Computed values

[HSE06 hybrid DFT] HfLi2Au2Hg [Cm]: formation energy = -0.32 eV per atom
[DFT (PBEsol)] Y2MoO2 [I4/mmm]: formation energy = -1.68 eV per atom
[MACE-MPA-0 (machine-learned potential)] SbInO3 [R3c]: formation energy = -1.54 eV per atom
[DFT-LDA] orthorhombic Pt₂Pd₂Ni₂AlGa [#47], (1+1) SL (remark: doubtful: it includes the strain energy of another functional's geometry): formation energy = -0.53 eV per atom
[TM] cubic PdGa [#221]: formation energy = -0.64 eV per atom [experiment: PdGa (P213): formation enthalpy -143.2 kJ/mol (powder, direct synthesis calorimetry)]
[PET-OMat-S (machine-learned potential)] cubic WRu₂In [#225]: formation energy = 0.16 eV per atom
[r2SCAN+D3(BJ)] orthorhombic TiBrClI₂ [#65], (1+1) SL: formation energy = -1.36 eV per atom
[r2SCAN+rVV10] trigonal NiIr₂Si₂ [#164]: formation energy = -0.57 eV per atom